HSE06@PBE predicts that KMgSb (P6_3mc) has a calculated widest gap near the Fermi level of 1.252 eV and a calculated gap between filled and empty levels of 1.252 eV.

PBEsol predicts that a (11-20)-oriented AsGaInN surface (R3m) (7.2-Å-thick slab) has an ionization potential of 4.56 eV.

PBEsol gives N at the O position (next to 1 Ge and 2 Hf) in GeHfO4 (Cmmm) (x_N = 6.25%) a calculated widest gap near the Fermi level of 0.486 eV and a calculated gap between filled and empty levels of 0.486 eV.

r2SCAN gives a (001)-oriented orthorhombic CuSe2 surface (9.5-Å-thick slab) a work function of 5.27 eV.

PET-MAD-S 1.6 (machine-learned potential) predicts that a (110)-oriented AuSn4 surface (Ccce) (5.7-Å-thick slab) has a surface energy of 0.32 J/m².

PBE0@PBE gives a neutral H monovacancy (site 2 of 2) in H2LiN (C2) (calculated in a cell of 32 atoms) a calculated gap between filled and empty levels of 3.441 eV, a net spin moment of the cell of 1 μB and a largest spin moment on one atom of 0.293 μB.

PBEsol gives AuO6Ti2Y (Pmn2_1) a calculated band gap of 1.17 eV.

PBEsol predicts that a (001)-oriented surface of cassiterite (O2Sn) (6.4-Å-thick slab) has a surface energy of 1.83 J/m².

PBEsol predicts that CdF4Sr (R-3m) has a volume of 14.4 Å³ per atom.

MACE-MPA-0 (machine-learned potential) predicts that Mo3PtSSe4Te3 (Pm) (remark: doubtful: it includes the strain energy of another functional's geometry) has a formation energy of -0.40 eV per atom.

r2SCAN+rVV10 gives a nanosheet of CuO2Sn (Cm) (1 layer thick) a formation energy of -0.86 eV per atom.

MACE-MPA-0+D3(BJ) (machine-learned potential) predicts that a neutral N vacancy (site 1 of 2) in beta-Ge3N4 (P63/m) (28-atom cell, N-rich) has a formation energy of 2.19 eV.

PBEsol predicts that the (100) surface of Si2CGe (Pmn21) (8.6 Å film) has a calculated band gap of 0.36 eV.

As measured, NbO4Y (C2/c) has a volume of 12.22 Å³/atom (diffraction). PBEsol predicts that NbO4Y (P2_1) has a volume of 11.8 Å³ per atom.

PBEsol gives a nanosheet of MoO2S2W a calculated band gap of 1.27 eV.

PBE predicts that a (010)-oriented HgPb2Sn surface (Cm) (6.8-Å-thick slab) has a work function of 3.74 eV.